First-principles data

| formula | symmetry | system | expt. | method | remark | result |
|---|---|---|---|---|---|---|
| LiSbS2 | C2/c | +1% biaxial strain parallel to (100) | - | DFT-PBEsol | - | V/N 20 Å3/atom |
| gold monobromide | - | 2D sheet, biaxially strained in plane by +1% | - | DFT-PBE | - | lowest ω_opt(Γ) (< 0 if imaginary) 30.39 cm⁻¹ |
| Ba3GaPO7 | P6_3mc | - | - | DFT-r2SCAN | - | me* 0.54 m_0 |
| MgZn3O4 (magnesium zinc oxide) | I-42m | +0.75% biaxial strain parallel to (001) | Mg0.25Zn0.75O (alloy, wurtzite, P63mc): band gap 3.8 eV (film, 300 K, optical absorption) | HSE06@PBE | - | calculated Eg 2.9 eV |
| Li-Al compound Li3Al | I4/mmm | - | - | PET-MAD-S 1.6 (machine-learned potential) | - | V/N 17 Å3/atom |
| ScSb3Se2Te4 | - | 2D sheet, uniaxial strain of +4.8% in the sheet plane, transverse to the shortest primitive vector | - | DFT-PBE | - | strain energy 8.379 meV/atom; σ2D (uniaxial, tensile positive) 1.674 N/m |
| MnZnTe2 (manganese zinc telluride) | R3m | - | - | DFT (LDA) | not the ground state | total magnetic moment per atom 1.2 Bohr magnetons per atom |
| LuCoGa5 | P4/mmm | -3% uniaxial strain along [001], other dimensions held | - | DFT-r2SCAN | - | near-Fermi-level density of states (DOS, window half-width ≈ 0.2 eV) 0.254 states/eV per atom; strain energy 9.367 meV/atom; uniaxial stress (tension positive) -6.359 GPa |
| BN | P-6m2 | -2.4% biaxial strain in the (0001) plane | - | rev-vdW-DF2 | - | lowest ω_opt(Γ) (< 0 if imaginary) 49.34 cm⁻¹ |
| Cu2CdSnO4 (copper cadmium tin oxide) | P-3m1 | under 3 GPa pressure | - | DFT (LDA) | - | V/N 12 Å3/atom |
| BaSrPb2O6 | P4/mmm | - | - | MACE-MPA-0 (machine-learned potential) | - | elastic constant C44 38.41 GPa; polycrystalline Poisson's ratio ν (Hill average) 0.287; longitudinal wave speed cL in a polycrystal 4.810 km s⁻¹; vt (polycrystal) 2.627 km s⁻¹; ΘD (elastic) 345.5 K |
| CuGaPCl | R3m | +4.5% uniaxial strain along [0001] | - | DFT-PBE | - | unit cell dimension a 3.847 Å; cell length c 20.25 Å; crystal density 3.833 g/cc; average nearest-neighbour interatomic distance 2.324 Å; shortest P nearest-neighbour distance 2.217 Å; distance from P to its farthest first-shell neighbor 2.330 Å |
| aluminum nitride | - | - | volume 10.43 Å³/atom (diffraction) | rSCAN | - | V/N 10 Å3/atom |
| Ta-W-Mo compound TaWMo | Amm2 | - | - | DFT (LDA) | doubtful: it includes the strain energy of another functional's geometry | formation energy -0.1 eV atom⁻¹ |
| lanthanum chromium oxide | Pnma | ↑↓↑↓ spin stacking of (001) planes | LaCrO3 (orthorhombic, Pnma): optical gap 3.4 eV (optical measurement) | DFT-PBE | - | calculated Eg 1.1 eV |
| 4H-silicon carbide | - | (10-10) biaxial strain, ε∥ = -1.5%, ε⊥ = 0 | - | DFT-PBEsol | - | average nearest-neighbour interatomic distance 1.868 Å; shortest Si nearest-neighbour distance 1.867 Å; distance from Si to its farthest first-shell neighbor 1.877 Å |
| wurtzite gallium(III) phosphide | - | - | GaP (F-43m): density 4.14 g/cm³; GaP (P63mc): a = 3.842, c = 6.335 Å (nanostructure, synchrotron X-ray diffraction) | DFT-PBEsol | - | unit cell dimension a 3.833 Å; cell length c 6.319 Å; crystal density 4.160 g/cc; average nearest-neighbour interatomic distance 2.352 Å; shortest P nearest-neighbour distance 2.352 Å; distance from P to its farthest first-shell neighbor 2.362 Å |
| Ca2YInSe5 | Cmc21 | - | - | MACE-MPA-0 (machine-learned potential) | - | K0 36 GPa |
| Ge9Si | I-4m2 | +2.4% biaxial strain in the (001) plane | - | DFT-HSE06 | - | calculated Eg 0.5 eV |
| CrTiRu2O8 | P2/m | on the lattice of WTiRu2O8 | - | DFT-PBEsol | doubtful | average nearest-neighbour interatomic distance 1.939 Å; average distance from the Cr site to its 6 nearest neighbors 1.915 Å |
| Hf3ZrO8 (hafnium zirconium oxide) | I-42m | -1.5% biaxial strain parallel to (100) | - | PET-MAD-S 1.6 (machine-learned potential) | - | strain energy 6.971 meV/atom; average in-plane normal stress (+ tensile, − compressive) -6.936 GPa |
| CuGaW2O8 | P2 | - | - | DFT-PBEsol | - | unit cell dimension a 4.598 Å; lattice parameter b 5.635 Å; cell length c 4.923 Å; crystal density 8.188 g/cc; average nearest-neighbour interatomic distance 1.883 Å; angle β between the conventional lattice vectors a and c 90.68 degrees |
| PF4Br | P4/nmm | on the lattice of PF4I | - | DFT-PBE | - | calculated Eg 2.0 eV |
| AgNS2 | Imm2 | - | - | PBE+D3(BJ) | doubtful | near-Fermi-level density of states (DOS, window half-width ≈ 0.2 eV) 0.434 states/eV per atom |
| Ni2PAs | C2/m | +1.6% biaxial strain parallel to (100) | - | DFT-PBEsol | - | V/N 13 Å3/atom |
| TiSiCSn | R3m | - | - | vdW-DF-cx | - | near-Fermi-level density of states (DOS, window half-width ≈ 0.2 eV) 0.681 states/eV per atom; average vF 2.399 10⁵ m/s; spin polarization P close to the Fermi level 11.41 %; largest on-site spin moment 0.149 μB |
| Ge3Si3N8 | P-6 | -1.5% biaxial strain parallel to (0001) | - | DFT-PBEsol | - | me* 0.38 m_0 |
| MoVN2 (molybdenum vanadium nitride) | P4/mmm | under 5 GPa pressure | - | PET-OMAD-S (machine-learned potential) | - | V/N 9 Å3/atom |
| Co-Cu-Al compound CoCuAl3 | P3m1 | -2% biaxial strain parallel to (11-20) | - | EAM (force field) | - | V/N 16 Å3/atom |
| SnBi2S6 (tin bismuth sulfide) | R3 | +1% biaxial strain parallel to (0001) | - | PBE+D3(BJ) | - | near-Fermi-level density of states (DOS, window half-width ≈ 0.2 eV) 0.476 states/eV per atom; strain energy 0.932 meV/atom; average in-plane normal stress (+ tensile, − compressive) 0.595 GPa |
| TiNbN2 | P4/mmm | +0.5% uniaxial strain along [110] | - | PET-MAD-S 1.6 (machine-learned potential) | - | V/N 10 Å3/atom |
| rock-salt ScN | Fm-3m | +2.4% biaxial strain in the (001) plane | unstrained ScN (Fm-3m): volume 11.46 Å³/atom (diffraction) | DFT-PBEsol | - | V/N 12 Å3/atom |